Relaxed structures from a DFT study of Br on F's site in YOF (R-3m)

They can include metastable forms and reference structures, such as a clean host or a free molecule. Learned potentials proposed many of the starting structures, and made any amorphous part.

A periodic cell (BrF43O44Y44, charge -2), relaxed in r2SCAN with forces of up to 0.11 eV/Å left:
132
Lattice="-1.8981 -1.0959 12.5995 -11.3886 2.1917 -6.2998 3.7962 -10.9587 -6.2998" pbc="T T T"
O -7.6 -8.757 -10.521
O -5.675 -7.702 -8.704
O -7.598 -4.315 -8.651
Y -7.607 -8.747 -8.357
Y -5.711 -5.482 -8.078
Y -3.811 -8.778 -8.049
F -7.592 -6.488 -7.331
F -1.919 -9.84 -6.972
F -3.839 -6.595 -7.003
F -9.507 -3.327 -6.972
Br -7.644 -8.654 -5.73
F -5.767 -5.522 -5.684
F -3.801 -8.788 -5.587
F -0.025 -8.753 -5.625
F -9.414 -5.528 -5.584
F -1.908 -5.483 -5.63
F -7.604 -2.186 -5.642
F -9.458 1.058 -5.618
Y -1.908 -9.841 -4.557
Y 1.841 -9.834 -4.638
Y -0.039 -6.562 -4.564
Y -9.529 -3.267 -4.555
Y -7.57 -0.034 -4.578
Y -3.902 -6.54 -4.474
Y -5.694 -3.38 -4.484
Y -7.446 -6.381 -4.283
O -3.714 -4.334 -4.056
O -1.897 -7.675 -3.998
O 1.879 -7.649 -4.041
O -7.694 -4.228 -3.974
O -9.494 -1.087 -4.024
O -5.682 -1.106 -4.019
O -5.644 -7.801 -3.929
O 1.866 -9.872 -2.404
O -11.392 0.016 -2.377
O -1.883 -9.873 -2.277
O 0.006 -6.574 -2.296
O -9.533 -3.259 -2.261
O -1.909 -3.311 -2.269
O -7.575 -0.007 -2.341
O -3.81 0.016 -2.272
O -5.66 -9.916 -2.219
O -3.68 -6.625 -2.202
O -5.691 -3.158 -2.208
O -7.704 -6.594 -2.11
Y 1.913 -7.665 -1.759
Y -3.899 -4.442 -1.786
Y -9.556 -7.676 -1.679
Y -1.858 -7.691 -1.716
Y -5.67 -7.561 -1.735
Y -7.514 -4.371 -1.719
Y -0.028 -4.399 -1.731
Y -1.962 -1.155 -1.685
Y -9.492 -1.084 -1.747
Y -5.704 -1.054 -1.728
F -9.358 1.015 -0.76
F -7.6 -8.804 -0.681
F 0.061 -8.796 -0.673
F -9.558 -5.434 -0.653
F -3.805 -2.196 -0.663
F -0.011 -2.224 -0.67
F -7.631 -2.148 -0.658
F -3.767 -8.794 -0.647
F -5.689 -5.459 -0.57
F -1.868 -5.489 -0.647
F 0.019 -10.998 0.705
F -5.679 -7.67 0.692
F -1.877 -7.69 0.696
F -9.508 -7.629 0.687
F -7.612 -4.368 0.696
F -3.792 -4.394 0.703
F -0.01 -4.385 0.686
F -9.513 -1.083 0.725
F -5.709 -1.099 0.678
F -1.937 -1.12 0.679
Y -7.541 -8.756 1.648
Y -3.78 -8.775 1.726
Y -1.91 -5.497 1.729
Y -9.508 -5.444 1.709
Y -7.597 -2.207 1.737
Y -3.828 -2.213 1.711
Y -0.005 -2.232 1.673
Y 0.035 -8.784 1.76
Y -5.687 -5.479 1.75
Y -11.403 -2.172 1.761
Y -9.404 1.014 1.862
O -5.665 -9.873 2.251
O -1.896 -9.875 2.291
O -7.594 -6.567 2.259
O -3.797 -6.59 2.295
O -0.009 -6.587 2.29
O -9.504 -3.252 2.282
O -5.724 -3.306 2.281
O -1.909 -3.297 2.276
O -7.531 -0.042 2.336
O -3.819 -0.011 2.255
O 1.817 -9.882 2.434
O -11.415 -0.025 2.384
O -3.801 -8.765 4.004
O -0.056 -8.734 4.05
O -5.683 -5.484 4.014
O -1.913 -5.483 4.008
O -11.398 -2.219 4.046
O -7.589 -2.211 4.028
O -3.854 -2.225 3.955
Y -1.915 -3.276 4.539
Y -3.792 -0.028 4.536
Y -1.919 -9.85 4.556
Y -3.802 -6.586 4.583
Y -0.002 -6.552 4.579
Y -9.491 -3.288 4.581
Y -5.711 -3.304 4.58
Y -11.379 -0.015 4.606
Y -7.567 -0.012 4.61
F -2.018 -1.171 5.442
F -0.055 -10.962 5.627
F -1.924 -7.663 5.631
F -7.595 -4.423 5.619
F -3.779 -4.378 5.613
F -0.038 -4.314 5.621
F -9.47 -1.116 5.624
F -5.673 -1.099 5.62
F -0.039 -6.524 6.989
F -5.687 -3.28 6.956
F -1.919 -3.237 7.017
F -7.571 -0.024 6.988
Y -3.792 -4.388 8.041
Y -5.722 -1.117 8.045
Y -2.018 -1.146 8.205
O -1.905 -5.475 8.597
O -3.874 -2.225 8.649
O -1.953 -1.153 10.404

A periodic cell (BrF43O44Y44, charge -1, atomic moments summing to 0.6 μB), relaxed in r2SCAN with forces of up to 0.12 eV/Å left:
132
Lattice="-1.8981 -1.0959 12.5995 -11.3886 2.1917 -6.2998 3.7962 -10.9587 -6.2998" pbc="T T T"
O -7.609 -8.754 -10.53
O -5.689 -7.7 -8.701
O -7.599 -4.322 -8.653
Y -7.624 -8.741 -8.367
Y -3.812 -8.779 -8.058
Y -5.716 -5.485 -8.075
F -7.601 -6.475 -7.286
F -1.927 -9.847 -6.98
F -3.845 -6.597 -6.997
F -9.505 -3.325 -6.976
Br -7.614 -8.692 -5.753
F -3.804 -8.779 -5.575
F -0.031 -8.751 -5.63
F -9.416 -5.517 -5.577
F -5.766 -5.517 -5.649
F -1.925 -5.484 -5.626
F -7.6 -2.196 -5.637
F -9.462 1.067 -5.627
Y -1.902 -9.848 -4.562
Y 1.837 -9.828 -4.649
Y -0.034 -6.558 -4.571
Y -9.522 -3.268 -4.562
Y -7.578 -0.025 -4.587
Y -3.861 -6.566 -4.511
Y -5.695 -3.332 -4.521
Y -7.506 -6.405 -4.329
O -1.905 -7.669 -4.002
O 1.876 -7.643 -4.048
O -3.758 -4.36 -4.034
O -7.664 -4.251 -3.962
O -9.497 -1.09 -4.031
O -5.682 -1.11 -4.027
O -5.653 -7.752 -3.916
O 1.863 -9.859 -2.41
O -11.389 0.02 -2.386
O -7.568 -0.014 -2.354
O -1.886 -9.863 -2.279
O -0.004 -6.57 -2.302
O -9.524 -3.259 -2.268
O -1.918 -3.313 -2.274
O -3.818 0.015 -2.276
O -5.655 -9.902 -2.219
O -3.723 -6.601 -2.232
O -5.696 -3.208 -2.239
O -7.663 -6.564 -2.148
Y 1.907 -7.661 -1.766
Y -3.857 -4.417 -1.759
Y -9.494 -1.073 -1.752
Y -9.541 -7.66 -1.686
Y -1.872 -7.682 -1.72
Y -5.672 -7.614 -1.717
Y -0.02 -4.397 -1.736
Y -7.564 -4.345 -1.7
Y -5.705 -1.072 -1.735
Y -1.961 -1.142 -1.69
F -9.328 1.005 -0.758
F -7.595 -8.786 -0.696
F -3.775 -8.777 -0.657
F 0.054 -8.784 -0.676
F -1.886 -5.485 -0.663
F -9.542 -5.43 -0.669
F -7.625 -2.156 -0.67
F -3.814 -2.206 -0.68
F -0.015 -2.219 -0.685
F -5.691 -5.463 -0.616
F 0.026 -10.992 0.712
F -5.684 -7.669 0.686
F -1.88 -7.682 0.692
F -9.507 -7.622 0.674
F -7.612 -4.368 0.688
F -3.795 -4.394 0.692
F -0.011 -4.388 0.677
F -9.505 -1.078 0.73
F -5.711 -1.102 0.672
F -1.947 -1.118 0.666
Y -7.55 -8.753 1.65
Y -3.784 -8.771 1.728
Y -5.695 -5.481 1.738
Y -1.906 -5.492 1.731
Y -9.51 -5.444 1.71
Y -7.595 -2.207 1.74
Y -3.83 -2.209 1.712
Y -0.01 -2.23 1.661
Y 0.028 -8.776 1.754
Y -11.402 -2.168 1.752
Y -9.39 1.018 1.864
O -5.673 -9.871 2.25
O -1.895 -9.87 2.29
O -7.6 -6.568 2.258
O -3.799 -6.584 2.289
O -0.004 -6.582 2.289
O -9.504 -3.253 2.28
O -5.722 -3.311 2.276
O -1.91 -3.292 2.27
O -7.528 -0.042 2.34
O -3.82 -0.009 2.254
O 1.847 -9.861 2.418
O -11.407 -0.021 2.386
O -3.802 -8.762 4
O -0.047 -8.735 4.044
O -5.688 -5.488 4.007
O -1.915 -5.481 4.003
O -11.399 -2.22 4.039
O -7.587 -2.21 4.027
O -3.854 -2.223 3.953
Y -1.917 -3.276 4.536
Y -3.795 -0.02 4.534
Y -1.921 -9.848 4.555
Y -3.805 -6.582 4.573
Y -0.011 -6.547 4.573
Y -9.491 -3.29 4.571
Y -5.708 -3.307 4.569
Y -11.383 -0.019 4.601
Y -7.558 -0.018 4.613
F -2.013 -1.159 5.422
F -0.049 -10.953 5.614
F -1.925 -7.657 5.626
F -7.597 -4.423 5.623
F -3.786 -4.38 5.614
F -0.033 -4.31 5.614
F -9.473 -1.117 5.617
F -5.671 -1.1 5.624
F -0.035 -6.524 6.98
F -5.697 -3.293 6.963
F -1.926 -3.232 7.014
F -7.575 -0.016 6.987
Y -3.81 -4.396 8.035
Y -5.718 -1.108 8.041
Y -2.02 -1.15 8.199
O -1.914 -5.469 8.589
O -3.876 -2.231 8.645
O -1.953 -1.136 10.394

A periodic cell (BrF43O44Y44, charge -2), relaxed in r2SCAN:
132
Lattice="-1.8981 -1.0959 12.5995 -11.3886 2.1917 -6.2998 3.7962 -10.9587 -6.2998" pbc="T T T"
O -7.522 -8.707 -10.643
O -5.781 -7.71 -8.652
O -7.587 -4.324 -8.679
Y -7.822 -8.874 -8.486
Y -3.846 -8.773 -8.061
Y -5.737 -5.509 -8.063
F -1.953 -9.844 -6.984
F -3.865 -6.605 -7.001
F -9.459 -3.278 -6.982
F -7.608 -6.181 -6.93
Br -7.492 -8.711 -5.888
F -0.037 -8.734 -5.651
F -9.403 1.091 -5.668
F -1.945 -5.49 -5.621
F -7.572 -2.178 -5.629
F -3.794 -8.708 -5.52
F -5.66 -5.469 -5.52
F -9.523 -5.438 -5.526
Y 1.836 -9.926 -4.611
Y -1.923 -9.822 -4.567
Y 0.003 -6.565 -4.568
Y -5.674 -3.264 -4.564
Y -9.515 -3.243 -4.566
Y -7.6 -0.009 -4.597
Y -3.81 -6.565 -4.527
Y -7.599 -6.422 -4.465
O -1.889 -7.639 -3.985
O 1.879 -7.638 -4.05
O -3.784 -4.364 -3.983
O -7.592 -4.29 -3.978
O -9.487 -1.084 -4.05
O -5.658 -1.097 -4.039
O -5.681 -7.646 -3.902
O -7.534 -0.02 -2.382
O -1.886 -9.847 -2.275
O 1.872 -9.707 -2.319
O -3.778 -6.56 -2.259
O -0.002 -6.542 -2.284
O -9.504 -3.269 -2.295
O -5.693 -3.275 -2.284
O -1.89 -3.285 -2.286
O -11.283 -0.062 -2.315
O -3.81 0.025 -2.287
O -5.644 -9.88 -2.234
O -7.605 -6.511 -2.244
Y 1.911 -7.608 -1.756
Y -9.449 -1.083 -1.757
Y -5.68 -7.654 -1.71
Y -1.872 -7.677 -1.723
Y -9.514 -7.641 -1.714
Y -3.793 -4.37 -1.713
Y -0.003 -4.374 -1.736
Y -7.605 -4.33 -1.707
Y -5.689 -1.082 -1.74
Y -1.932 -1.101 -1.739
F -7.594 -8.75 -0.735
F -3.782 -8.755 -0.664
F 0.022 -8.736 -0.662
F -5.703 -5.469 -0.688
F -1.892 -5.478 -0.677
F -9.521 -5.416 -0.712
F -7.607 -2.174 -0.684
F -3.81 -2.2 -0.717
F 0.006 -2.182 -0.699
F -9.135 0.904 -0.63
F -9.485 -7.576 0.628
F 0.016 -4.396 0.645
F -5.721 -1.108 0.642
F -1.957 -1.118 0.556
F 0.004 -10.939 0.737
F -5.688 -7.661 0.67
F -1.9 -7.686 0.689
F -7.605 -4.374 0.664
F -3.823 -4.406 0.661
F -9.501 -1.111 0.751
Y -3.8 -8.764 1.748
Y 0.008 -8.759 1.739
Y -7.556 -8.733 1.682
Y -9.512 -5.463 1.704
Y -5.695 -5.463 1.736
Y -1.915 -5.52 1.728
Y -11.392 -2.165 1.725
Y -7.567 -2.208 1.737
Y -0.103 -2.186 1.692
Y -3.723 -2.143 1.769
Y -9.374 1.03 1.849
O -1.911 -3.408 2.2
O -3.914 0.057 2.198
O -5.684 -9.852 2.283
O -1.91 -9.852 2.296
O -7.593 -6.557 2.273
O -3.819 -6.587 2.287
O -0.011 -6.561 2.3
O -9.493 -3.258 2.273
O -5.717 -3.31 2.271
O -7.537 -0.039 2.331
O 1.889 -9.836 2.351
O -11.379 0.01 2.358
O -3.81 -8.757 4.021
O -0.027 -8.742 4.023
O -5.706 -5.5 4.014
O -1.927 -5.472 4.004
O -3.919 -2.256 3.994
O -11.395 -2.194 4.011
O -7.583 -2.204 4.019
Y -9.486 -3.282 4.542
Y -1.909 -3.181 4.461
Y -3.712 -0.049 4.46
Y -1.918 -9.839 4.569
Y -3.806 -6.56 4.567
Y -0.03 -6.526 4.564
Y -5.717 -3.323 4.56
Y -11.387 -0.003 4.588
Y -7.529 -0.015 4.605
F -0.02 -10.938 5.602
F -1.916 -7.64 5.624
F -7.624 -4.433 5.62
F -3.787 -4.389 5.632
F -0.014 -4.348 5.618
F -2.065 -1.177 5.615
F -9.458 -1.117 5.584
F -5.68 -1.089 5.638
F -0.015 -6.536 6.976
F -5.703 -3.307 6.96
F -1.898 -3.262 7.04
F -7.591 0.009 6.985
Y -3.797 -4.394 8.017
Y -5.701 -1.075 8.019
Y -1.978 -1.125 8.107
O -1.91 -5.472 8.582
O -3.848 -2.21 8.595
O -1.938 -1.097 10.33

A periodic cell (BrF21O22Y22, charge +2), relaxed in HSE06 with forces of up to 0.15 eV/Å left:
66
Lattice="7.5924 -6.5752 0 -7.5924 -2.1917 6.2998 -1.8981 -7.6711 -6.2998" pbc="T T T"
F -0.003 -8.789 -5.591
Y 3.812 -13.16 -4.665
Y -1.836 -9.864 -4.591
Y 1.893 -9.939 -4.502
O 0.058 -11.012 -3.98
O 1.852 -7.774 -3.954
O -1.937 -7.653 -4.02
O 2.001 -14.183 -3.919
O 3.786 -11.093 -3.891
O 5.689 -9.767 -2.38
O -0.044 -13.23 -2.329
O -5.71 -9.873 -2.301
O -1.806 -9.887 -2.344
O 0.023 -6.579 -2.341
O 1.879 -9.855 -2.203
Y -1.744 -7.777 -1.869
O -3.673 -6.648 -1.893
Y 5.706 -7.644 -1.773
Y 0.054 -4.352 -1.803
Y -3.782 -10.996 -1.737
Y 0.006 -11.036 -1.745
Y 3.842 -10.827 -1.696
Y -5.79 -7.743 -1.704
Y 1.896 -7.66 -1.697
F -5.685 -12.072 -0.681
F -1.904 -12.053 -0.711
F 1.781 -12.09 -0.706
F -7.625 -8.807 -0.706
F 3.829 -8.705 -0.728
F 1.878 -5.472 -0.691
F -1.673 -5.163 -0.699
F 0.049 -2.237 -0.741
F -3.764 -9.119 -0.64
F -0.139 -8.603 -0.511
Br -3.525 -6.717 0.134
F 5.723 -7.678 0.65
F 3.814 -4.421 0.638
F -1.904 -14.231 0.667
F 0.006 -10.937 0.696
F 1.983 -7.666 0.737
F -3.818 -11.135 0.818
F -5.823 -7.815 0.756
F 0.106 -4.323 0.788
F -3.807 -4.174 0.759
Y -1.899 -12.067 1.72
Y -7.602 -8.776 1.724
Y 1.927 -5.497 1.729
Y -5.755 -5.424 1.711
Y -3.91 -8.992 1.776
Y 0.075 -8.804 1.789
Y 3.831 -8.719 1.773
Y -1.752 -5.287 1.76
O -3.652 -6.652 2.118
O -1.902 -9.771 2.199
O -0.055 -6.611 2.205
O 1.897 -9.871 2.328
O -7.593 -6.547 2.276
O -1.843 -3.213 2.332
O -5.587 -5.522 3.917
O -3.826 -8.751 3.982
O 0.012 -8.78 4.014
O -1.908 -5.496 3.968
Y -0.021 -6.61 4.534
Y -3.773 -6.588 4.583
Y -5.666 -3.321 4.576
F -1.894 -7.671 5.606

A periodic cell (BrF21O22Y22, charge +1, net moment 1 μB), relaxed in HSE06:
66
Lattice="7.5924 -6.5752 0 -7.5924 -2.1917 6.2998 -1.8981 -7.6711 -6.2998" pbc="T T T"
F 0.008 -8.78 -5.652
Y 3.768 -13.125 -4.606
Y -1.86 -9.839 -4.621
Y 1.859 -9.91 -4.532
O -1.901 -7.643 -4.163
O -0.002 -10.977 -4.017
O 3.782 -10.941 -4.026
O 1.777 -7.769 -3.93
O -1.859 -9.831 -2.369
O -3.789 -6.562 -2.376
O -0.016 -6.564 -2.365
O 0.007 -13.132 -2.268
O 1.884 -9.9 -2.264
O 5.699 -9.831 -2.34
O 3.726 -6.605 -2.21
Y -1.899 -7.659 -2.004
Y 3.824 -10.961 -1.757
Y -5.684 -7.675 -1.769
Y -0.002 -4.395 -1.798
Y -3.803 -10.88 -1.707
Y -0.016 -10.948 -1.743
Y 1.807 -7.722 -1.659
Y 5.7 -7.702 -1.717
F -3.899 -8.816 -0.899
F -1.851 -5.31 -0.831
F -5.696 -12.069 -0.662
F 1.943 -12.096 -0.662
F -1.921 -11.979 -0.687
F -0.027 -8.751 -0.695
F 3.771 -8.812 -0.671
F -7.575 -8.747 -0.687
F 0.048 -2.254 -0.742
F 1.835 -5.473 -0.647
F 5.685 -7.677 0.637
F -1.906 -14.194 0.663
F -3.848 -10.919 0.72
F 0 -10.929 0.688
F 1.861 -7.69 0.728
Br -2.19 -7.515 0.668
F 3.79 -4.405 0.68
F -0.023 -4.346 0.743
F -5.64 -7.744 0.752
F -3.736 -4.406 0.769
Y -1.911 -12.042 1.733
Y -7.589 -8.74 1.674
Y 3.774 -8.744 1.733
Y -5.741 -5.45 1.659
Y 0.039 -8.794 1.841
Y 1.885 -5.488 1.769
Y -3.974 -8.99 1.938
Y -1.789 -5.212 1.89
O -1.928 -9.874 2.348
O 1.884 -9.895 2.291
O -7.59 -6.551 2.252
O -3.816 -6.584 2.34
O 3.786 -6.572 2.28
O -1.885 -3.135 2.343
O 0.016 -6.539 2.362
O -5.578 -5.555 3.917
O 0.022 -8.778 4.042
O -1.911 -5.426 4.045
O -3.861 -2.212 3.972
Y 0.025 -6.561 4.588
Y -5.663 -3.321 4.554
Y -3.768 -6.593 4.681
F -1.892 -7.659 5.591

A periodic cell (BrF21O22Y22), relaxed in HSE06 with forces of up to 0.20 eV/Å left:
66
Lattice="7.5924 -6.5752 0 -7.5924 -2.1917 6.2998 -1.8981 -7.6711 -6.2998" pbc="T T T"
F 0.016 -8.79 -5.637
Y 3.739 -13.116 -4.651
Y -1.897 -9.886 -4.627
Y 1.887 -9.878 -4.564
O -1.917 -7.649 -4.227
O 3.803 -10.942 -4.061
O -0.014 -10.971 -4.03
O 1.837 -7.705 -3.975
O -1.886 -9.827 -2.384
O -3.818 -6.561 -2.419
O -0.028 -6.575 -2.381
O 0.003 -13.13 -2.271
O -5.744 -9.861 -2.314
O 1.923 -9.905 -2.346
O 5.68 -9.826 -2.331
O 3.739 -6.597 -2.214
Y -1.928 -7.645 -2.073
Y 3.806 -10.962 -1.78
Y 0.006 -10.939 -1.761
Y -5.695 -7.66 -1.774
Y -0.04 -4.395 -1.761
Y -3.797 -10.877 -1.709
Y 1.834 -7.716 -1.712
Y 5.678 -7.688 -1.7
F -3.922 -8.784 -0.855
F -1.922 -5.344 -0.867
F 0.116 -8.857 -0.828
F 1.93 -12.065 -0.668
F -5.674 -12.034 -0.668
F -1.89 -11.955 -0.689
F 3.747 -8.811 -0.679
F -7.56 -8.736 -0.67
F 1.817 -5.518 -0.651
F -0.035 -2.232 -0.67
Br -1.89 -7.657 0.551
F -1.892 -14.171 0.656
F -3.801 -10.881 0.721
F 0.015 -10.92 0.736
F -5.656 -7.686 0.736
F 1.847 -7.718 0.745
F 5.629 -7.684 0.665
F -3.76 -4.406 0.739
F -0.072 -4.407 0.735
F 3.763 -4.385 0.674
Y -1.893 -12.011 1.737
Y 3.779 -8.76 1.745
Y -7.578 -8.727 1.671
Y -5.673 -5.498 1.767
Y 1.853 -5.492 1.762
Y -3.9 -8.816 1.901
Y 0.097 -8.837 1.911
Y -1.917 -5.353 1.905
O 1.94 -9.919 2.348
O -7.59 -6.559 2.283
O 3.761 -6.568 2.269
O -1.909 -3.211 2.336
O -1.905 -9.855 2.394
O -3.823 -6.564 2.412
O 0.012 -6.559 2.411
O 0.038 -8.786 4.096
O -5.716 -5.491 4.059
O -1.904 -5.423 4.082
Y -3.828 -6.567 4.608
Y 0.013 -6.546 4.607
Y -5.663 -3.314 4.61
F -1.908 -7.657 5.594

A periodic cell (BrF21O22Y22, charge -1, net moment 1 μB), relaxed in HSE06:
66
Lattice="7.5924 -6.5752 0 -7.5924 -2.1917 6.2998 -1.8981 -7.6711 -6.2998" pbc="T T T"
F 0.009 -8.766 -5.633
Y 3.718 -13.121 -4.663
Y -1.898 -9.94 -4.578
Y 1.904 -9.86 -4.58
O -1.936 -7.642 -4.228
O 0.041 -10.936 -4.064
O 3.809 -10.935 -4.066
O 1.844 -7.695 -3.98
O 1.914 -9.898 -2.358
O -0.017 -6.606 -2.376
O -3.858 -6.544 -2.433
O -5.752 -9.862 -2.306
O 5.687 -9.811 -2.329
O -1.857 -9.741 -2.345
O 0.053 -13.144 -2.239
O 3.741 -6.62 -2.203
Y -1.965 -7.593 -2.078
Y -0.036 -10.951 -1.793
Y 3.789 -10.952 -1.784
Y -5.691 -7.677 -1.776
Y -0.035 -4.399 -1.772
Y -3.743 -10.891 -1.735
Y 1.828 -7.732 -1.704
Y 5.698 -7.68 -1.7
F -1.932 -5.378 -0.983
F -3.896 -8.78 -0.871
F -5.694 -12.025 -0.657
F 1.946 -12.046 -0.654
F 0.179 -8.918 -0.713
F 3.734 -8.834 -0.675
F -7.572 -8.735 -0.669
F 1.813 -5.507 -0.662
F -1.892 -11.949 -0.644
F -0.034 -2.237 -0.649
Br -1.891 -7.593 0.549
F 5.609 -7.667 0.647
F -1.894 -14.17 0.653
F -3.794 -10.87 0.712
F -5.651 -7.693 0.72
F 1.862 -7.686 0.733
F -3.715 -4.434 0.736
F -0.096 -4.433 0.654
F 3.767 -4.389 0.671
F 0.012 -10.978 0.76
Y -1.887 -12.015 1.747
Y -7.586 -8.749 1.668
Y 3.759 -8.739 1.743
Y -5.654 -5.506 1.761
Y 1.8 -5.465 1.804
Y 0.097 -8.857 1.883
Y -3.893 -8.813 1.909
Y -1.829 -5.309 1.982
O 1.946 -9.926 2.329
O -7.585 -6.585 2.286
O 3.746 -6.561 2.267
O -1.965 -3.148 2.322
O -1.907 -9.848 2.376
O 0.027 -6.658 2.401
O -3.836 -6.586 2.427
O 0.038 -8.805 4.089
O -5.729 -5.481 4.053
O -1.974 -5.459 4.144
Y -3.853 -6.58 4.615
Y 0.012 -6.492 4.584
Y -5.665 -3.306 4.609
F -1.902 -7.666 5.59

A periodic cell (BrF21O22Y22, charge -2), relaxed in HSE06 with forces of up to 0.13 eV/Å left:
66
Lattice="7.5924 -6.5752 0 -7.5924 -2.1917 6.2998 -1.8981 -7.6711 -6.2998" pbc="T T T"
F 0.046 -8.792 -5.636
Y 3.708 -13.216 -4.595
Y 1.897 -9.882 -4.586
Y -1.988 -9.805 -4.563
O -1.832 -7.56 -4.314
O 3.807 -10.935 -4.067
O -0.007 -10.952 -4.029
O 1.877 -7.681 -3.988
O 1.934 -9.867 -2.386
O 0.005 -13.136 -2.262
O -5.796 -9.907 -2.253
O -1.757 -9.843 -2.299
O 5.694 -9.797 -2.341
O -0.058 -6.635 -2.335
O -3.885 -6.401 -2.34
Y -2.146 -7.698 -2.161
O 3.758 -6.589 -2.228
Y 0.053 -10.959 -1.759
Y 3.8 -10.892 -1.764
Y -3.769 -10.77 -1.785
Y -5.626 -7.701 -1.835
Y 1.827 -7.707 -1.71
Y 5.691 -7.668 -1.739
Y -0.048 -4.427 -1.74
F -1.939 -5.264 -0.814
F -5.665 -12.052 -0.675
F -1.874 -11.943 -0.693
F -3.955 -8.777 -0.671
F 3.739 -8.785 -0.668
F -7.56 -8.736 -0.657
F 1.827 -5.514 -0.682
F -0.028 -2.244 -0.658
F 1.896 -12.002 -0.637
F 0.373 -9.022 -0.592
Br -1.76 -7.674 0.437
F -1.861 -14.115 0.639
F 5.632 -7.683 0.57
F -3.784 -10.899 0.714
F -5.665 -7.629 0.746
F -3.782 -4.411 0.749
F -0.046 -4.429 0.717
F 3.76 -4.381 0.652
F 0.005 -11.004 0.834
F 1.885 -7.652 0.775
Y -1.904 -12.031 1.731
Y -7.547 -8.718 1.7
Y 3.899 -8.683 1.825
Y -5.665 -5.485 1.774
Y 1.818 -5.453 1.769
Y -3.867 -8.807 1.856
Y 0.163 -8.844 1.884
Y -1.905 -5.407 1.891
O 3.659 -6.495 2.231
O -7.587 -6.578 2.334
O -1.887 -3.337 2.281
O 1.971 -9.915 2.361
O -1.896 -9.826 2.358
O -3.794 -6.587 2.386
O 0.006 -6.585 2.421
O 0.043 -8.792 4.093
O -5.699 -5.51 4.058
O -1.895 -5.431 4.08
Y -3.796 -6.559 4.606
Y 0.027 -6.532 4.622
Y -5.674 -3.334 4.633
F -1.893 -7.652 5.603

A periodic cell (BrF21O22Y22, charge +1, net moment 1 μB), relaxed in HSE06 with forces of up to 0.18 eV/Å left:
66
Lattice="7.5924 -6.5752 0 -7.5924 -2.1917 6.2998 -1.8981 -7.6711 -6.2998" pbc="T T T"
F 0.015 -8.773 -5.617
Y 3.741 -13.122 -4.631
Y -1.897 -9.859 -4.622
Y 1.898 -9.862 -4.576
O -1.924 -7.649 -4.169
O -0.012 -10.973 -4.054
O 3.793 -10.953 -4.064
O 1.874 -7.684 -3.991
O -0.124 -13.205 -2.381
O 1.91 -9.907 -2.37
O -1.885 -9.827 -2.366
O -3.848 -6.578 -2.402
O -5.708 -9.815 -2.254
O 5.668 -9.824 -2.33
O -0.034 -6.612 -2.347
O 3.755 -6.591 -2.255
Y -1.958 -7.645 -2.012
Y -0.009 -10.957 -1.798
Y 3.785 -10.957 -1.793
Y -5.729 -7.651 -1.769
Y -0.057 -4.409 -1.751
Y -3.782 -10.848 -1.674
Y 1.84 -7.729 -1.733
Y 5.665 -7.697 -1.72
F -1.973 -5.353 -0.88
F 0.152 -8.948 -0.773
F 1.85 -12.088 -0.725
F -5.676 -12.043 -0.679
F -1.869 -11.981 -0.678
F 3.735 -8.788 -0.678
F -7.593 -8.723 -0.66
F -3.776 -8.703 -0.715
F 1.82 -5.53 -0.668
F -0.024 -2.228 -0.67
F 5.634 -7.656 0.649
F -1.917 -14.201 0.657
F -3.797 -10.899 0.701
F -5.664 -7.682 0.714
Br -1.598 -7.498 0.655
F -3.809 -4.383 0.703
F -0.11 -4.411 0.75
F 3.763 -4.389 0.653
F 0.048 -11.001 0.771
F 1.831 -7.725 0.777
Y -1.907 -12.045 1.744
Y -7.573 -8.752 1.703
Y 1.908 -5.45 1.665
Y -3.855 -8.804 1.84
Y 3.775 -8.707 1.75
Y -5.691 -5.543 1.774
Y 0.158 -9.022 1.896
Y -2.047 -5.207 1.904
O -1.888 -9.871 2.342
O -7.606 -6.596 2.303
O -0.031 -6.581 2.333
O 3.749 -6.544 2.265
O 2.013 -9.958 2.387
O -3.81 -6.556 2.368
O -1.932 -3.13 2.35
O 0.05 -8.792 4.064
O -5.723 -5.515 4.057
O -1.894 -5.396 4.059
Y -3.834 -6.58 4.584
Y -5.64 -3.327 4.639
Y -0.043 -6.584 4.679
F -1.921 -7.654 5.577

A periodic cell (BrF21O22Y22, charge +4), relaxed in HSE06 with forces of up to 0.21 eV/Å left:
66
Lattice="7.5924 -6.5752 0 -7.5924 -2.1917 6.2998 -1.8981 -7.6711 -6.2998" pbc="T T T"
F -0.002 -8.778 -5.602
Y 3.805 -13.18 -4.686
Y -1.842 -9.857 -4.621
Y 1.836 -9.93 -4.501
O 0.014 -11.008 -3.986
O -1.908 -7.647 -4.05
O 1.97 -14.195 -3.922
O 3.751 -11.116 -3.85
O 1.811 -7.757 -3.937
O 5.689 -9.794 -2.356
O -0.091 -13.207 -2.318
O -1.837 -9.908 -2.33
O 0.025 -6.528 -2.328
O -5.671 -9.859 -2.227
O 1.829 -9.806 -2.209
Y -1.649 -7.839 -1.937
O -3.716 -6.844 -1.897
Y 5.739 -7.656 -1.752
Y 0.06 -4.342 -1.827
Y -3.793 -10.98 -1.697
Y -0.02 -11.038 -1.737
Y 3.759 -10.713 -1.717
Y -5.912 -7.733 -1.729
Y 1.874 -7.624 -1.658
F 1.875 -12.062 -0.763
F 0.084 -2.245 -0.773
F -5.722 -12.089 -0.654
F -1.942 -12.062 -0.707
F -7.648 -8.778 -0.682
F 3.812 -8.722 -0.679
F 1.866 -5.441 -0.659
F -1.861 -5.143 -0.681
F -0.123 -8.602 -0.512
F -3.562 -8.872 -0.402
Br -3.346 -6.673 -0.095
F -1.936 -14.224 0.68
F 0.025 -10.94 0.667
F -5.685 -7.727 0.661
F 1.966 -7.659 0.745
F 5.731 -7.689 0.65
F 3.808 -4.419 0.69
F 0.05 -4.325 0.728
F -3.847 -11.133 0.781
F -3.777 -4.307 0.852
Y -1.906 -12.102 1.728
Y -7.579 -8.75 1.693
O -3.471 -6.896 1.699
Y 1.905 -5.503 1.736
Y -5.792 -5.389 1.665
Y 0.072 -8.801 1.804
Y 3.834 -8.722 1.79
Y -1.686 -5.222 1.822
Y -3.886 -9.114 1.863
O -1.877 -9.846 2.243
O -0.061 -6.598 2.232
O -7.582 -6.542 2.246
O 1.912 -9.858 2.333
O -1.84 -3.178 2.37
O -5.536 -5.573 3.844
O 0.018 -8.772 4.026
O -3.822 -8.717 4.012
O -2.001 -5.495 3.952
Y -0.053 -6.613 4.553
Y -5.66 -3.325 4.576
Y -3.805 -6.592 4.738
F -1.899 -7.669 5.621
